DFT results

PBEsol run on rhombohedral CuCNSe in R3m, no. 160 (remark: without LO-TO splitting) finished: maximum zone-center phonon frequency (no LO-TO splitting) = 2179 cm-1
HSE06 run on Ag2Au2SnSb in P4mm (remark: without LO-TO splitting) finished: maximum zone-center phonon frequency (no LO-TO splitting) = 143 cm-1
PBE0+SOC run on rhombohedral ZnPbF6 in R-3, no. 148, uniaxial strain ε = +3% along [1-100] (remark: without LO-TO splitting) finished: maximum zone-center phonon frequency (no LO-TO splitting) = 588 cm-1
SevenNet-0 (machine-learned potential) run on Hf2AlC in R3m (remark: without LO-TO splitting) finished: maximum zone-center phonon frequency (no LO-TO splitting) = 536 cm-1
SevenNet-l3i5 (machine-learned potential) run on monoclinic RbAlTe2 in C2/c, no. 15 (remark: without LO-TO splitting) finished: maximum zone-center phonon frequency (no LO-TO splitting) = 334 cm-1
r2SCAN run on orthorhombic Al2PAsO8 in Cmmm, no. 65, applied [001]–[100] shear of +3.6% (remark: without LO-TO splitting) finished: maximum zone-center phonon frequency (no LO-TO splitting) = 898 cm-1
PBEsol run on orthorhombic silica in C222_1, no. 20, applied [100]–[010] shear of +1.2% (remark: without LO-TO splitting) finished: maximum zone-center phonon frequency (no LO-TO splitting) = 1233 cm-1; vs experiment: unstrained SiO2 (rutile (stishovite), P42/mnm): highest zone-centre phonon = 967 cm⁻¹ (Raman scattering)
HSE06 run on In3N2P in I-4m2 (remark: without LO-TO splitting) finished: maximum zone-center phonon frequency (no LO-TO splitting) = 520 cm-1
PBE0 run on trigonal Li2BaCaP2 in P-3m1, no. 164 (remark: without LO-TO splitting) finished: maximum zone-center phonon frequency (no LO-TO splitting) = 414 cm-1
HSE06 run on YTlSSe in P-6m2, -3.6% uniaxial strain along [0001] (remark: without LO-TO splitting) finished: maximum zone-center phonon frequency (no LO-TO splitting) = 283 cm-1
PBEsol run on monoclinic TaTiMo2Si4 in Pm, no. 6 (remark: without LO-TO splitting) finished: maximum zone-center phonon frequency (no LO-TO splitting) = 457 cm-1
PET-MAD-S 1.6 (machine-learned potential) run on monoclinic LiAgP2 in C2/m, no. 12 (remark: without LO-TO splitting) finished: maximum zone-center phonon frequency (no LO-TO splitting) = 484 cm-1
r2SCAN run on tetragonal MnPt8 in I4/mmm, no. 139, applied [100]–[001] shear of +4.5% (remark: without LO-TO splitting) finished: maximum zone-center phonon frequency (no LO-TO splitting) = 225 cm-1
PBEsol run on tetragonal BaSr3Ni4Si4 in I4mm, no. 107, ε_biax = +1.5% in the (100) plane (remark: without LO-TO splitting) finished: maximum zone-center phonon frequency (no LO-TO splitting) = 358 cm-1
r2SCAN run on hexagonal Rb2Ag2SeTe in P-6m2, no. 187 (remark: without LO-TO splitting) finished: maximum zone-center phonon frequency (no LO-TO splitting) = 155 cm-1
r2SCAN+rVV10 run on SnSTe in C2/m, -0.8% biaxial strain in the (100) plane (remark: without LO-TO splitting) finished: maximum zone-center phonon frequency (no LO-TO splitting) = 291 cm-1
HSE06 run on PdPt in R-3m (remark: without LO-TO splitting) finished: maximum zone-center phonon frequency (no LO-TO splitting) = 212 cm-1
Stillinger-Weber (force field) run on Cd4SSeTe2 in I-42m (remark: without LO-TO splitting) finished: maximum zone-center phonon frequency (no LO-TO splitting) = 341 cm-1
Stillinger-Weber (force field) run on Cd5SSe3Te in R3m (remark: without LO-TO splitting) finished: maximum zone-center phonon frequency (no LO-TO splitting) = 351 cm-1
PBEsol run on orthorhombic Cu2GeSSe2 in Cmc2_1, no. 36, +2.4% biaxial strain parallel to (010), zero out-of-plane strain (remark: without LO-TO splitting) finished: maximum zone-center phonon frequency (no LO-TO splitting) = 300 cm-1
PBEsol run on rhombohedral Co3PdSi4 in R3, no. 146 (remark: without LO-TO splitting) finished: maximum zone-center phonon frequency (no LO-TO splitting) = 409 cm-1
PET-OMat-S (machine-learned potential) run on kotulskite (palladium monotelluride) (remark: without LO-TO splitting) finished: maximum zone-center phonon frequency (no LO-TO splitting) = 169 cm-1
r2SCAN run on MnRh2Al3 in P4/mmm, +2% biaxial strain in the (110) plane (remark: without LO-TO splitting) finished: maximum zone-center phonon frequency (no LO-TO splitting) = 382 cm-1
PBEsol run on In4N3P in Pm (remark: without LO-TO splitting) finished: maximum zone-center phonon frequency (no LO-TO splitting) = 534 cm-1
PBEsol run on trigonal lithium hexafluorogermanate in P-31m, no. 162 (remark: without LO-TO splitting) finished: maximum zone-center phonon frequency (no LO-TO splitting) = 591 cm-1
SevenNet-l3i5 (machine-learned potential) run on trigonal HfNbMo2N4 in P3m1, no. 156 (remark: without LO-TO splitting) finished: maximum zone-center phonon frequency (no LO-TO splitting) = 651 cm-1
PBEsol run on monoclinic Al5N2PSbAs in Cm, no. 8 (remark: doubtful: the cells may differ in a second way, such as a distortion that only some of them made, so their differences needn't come from the stated change; without LO-TO splitting) finished: maximum zone-center phonon frequency (no LO-TO splitting) = 655 cm-1
PET-OMat-S (machine-learned potential) run on hexagonal RuNi2Cu in P-6m2, no. 187, ε_biax = -0.5% in the (11-20) plane (remark: without LO-TO splitting) finished: maximum zone-center phonon frequency (no LO-TO splitting) = 284 cm-1
HSE06 run on FeRu3Al4 in P4/mmm, on the lattice of FeNi3Al4 (remark: doubtful; without LO-TO splitting) finished: maximum zone-center phonon frequency (no LO-TO splitting) = 459 cm-1
r2SCAN run on Cd2Sn2AsSb3 in C2, +3% uniaxial strain along [100] (remark: without LO-TO splitting) finished: maximum zone-center phonon frequency (no LO-TO splitting) = 199 cm-1
HSE06 run on Cs4BaSr3Bi4 in I-42m, +1.6% biaxial strain in the (001) plane, other dimensions held (remark: without LO-TO splitting) finished: maximum zone-center phonon frequency (no LO-TO splitting) = 128 cm-1
PBEsol run on SrFe2SiP in I4mm (remark: without LO-TO splitting) finished: maximum zone-center phonon frequency (no LO-TO splitting) = 428 cm-1